First-principles data

r²SCAN+D3(BJ) gives W2MoReS8 in P-6m2 (+4.5% shear strain between [1-100] and [11-20]) a density of states within about 0.4 eV of the Fermi level of 0.285 states/eV per atom, an energy relative to the unstrained cell of 7.392 meV/atom and a shear stress of 2.970 GPa.

CHGNet 0.3.0 (machine-learned potential) gives orthorhombic ordered AlP0.25As0.75 in #25 (biaxially strained by +2% in the (001) plane) an energy relative to the unstrained cell of 1.859 meV/atom and a mean in-plane stress, positive in tension of 0.654 GPa.

r²SCAN gives tetragonal yttrium tantalum oxide (YTaO4) in #115 (remark: doubtful: it includes the strain energy of another functional's geometry) a formation energy of -3.36 eV per atom. Experimentally, YTaO4 (M' monoclinic, P2/c) has a formation enthalpy of -2067 kJ/mol (powder, 298 K, oxide melt solution calorimetry with literature oxide enthalpies).

PBE+U gives tetragonal Ca2CoSi2O7 in #113 a calculated gap between filled and empty bands at the mesh's k-points, which can be wider than the band gap (0 if under 0.1 eV) of 3.33 eV.

GGA-PBEsol predicts that a 2D form of molybdenum tin selenide (MoSnSe4) has a density of states within about 0.2 eV of the Fermi level of 0.552 states/eV per atom.

GGA-PBEsol gives tetragonal NiSi3P4 in #121 a lattice constant a of 5.163 Å, a lattice constant c of 10.35 Å, a density of 3.211 g/cm³ and a mean distance to the nearest neighbour of 2.191 Å. As measured, it has a = 5.16, c = 10.35 Å (diffraction).

PET-OMat-S+D3(BJ) (machine-learned potential) gives trigonal InGa3Se2S2 in #156 (pressure: 6 GPa) a volume of 21.4 Å³ per atom.

PBE+D3(BJ) gives cinnabar-type HgSe in #154 (biaxially strained by -1% in the (0001) plane) a calculated smallest direct gap of 0.625 eV. In experiments on unstrained HgSe (F-43m), the band gap is 0.0 eV (zero-gap material).

GGA-PBE gives Hg4P in R-3m a formation energy of 0.34 eV per atom.

GGA-PBE predicts that tetragonal InVSi2S2 in #99 has a formation energy of -0.13 eV per atom.

PW91 gives akimotoite (MgSiO3) in #148 (biaxially strained by +3% in the (0001) plane) a calculated band gap of 4.85 eV. In the lab, unstrained MgSiO3 (enstatite, Pbca) shows a band gap of 8.8 eV (300 K, normal-incidence specular reflectance).

BLYP predicts that β-Ge3N4 in #176 (biaxially strained by +2% in the (0001) plane) (remark: doubtful) has a hole mass (harmonic mean over directions) of 3.334 m_e.

GGA-PBEsol predicts that monoclinic ordered Zr0.25Ti0.75N in #12 has a volume of 10.0 Å³ per atom.

AM05 predicts that NbN in Fm-3m has a density of states within about 0.2 eV of the Fermi level of 0.479 states/eV per atom.

HSE predicts that a sheet of Cr3Se4 has a calculated band gap of 0.00 eV.

GGA-PBE gives orthorhombic titanium tantalum oxide (TiTaO4) in #31 (biaxially strained by -1% in the (100) plane) a density of states within about 0.4 eV of the Fermi level of 0.476 states/eV per atom, a spin polarisation near the Fermi level of 38.65 %, a largest spin moment on one atom of 0.439 μB, an energy relative to the unstrained cell of 2.578 meV/atom and a mean in-plane stress, positive in tension of -3.382 GPa.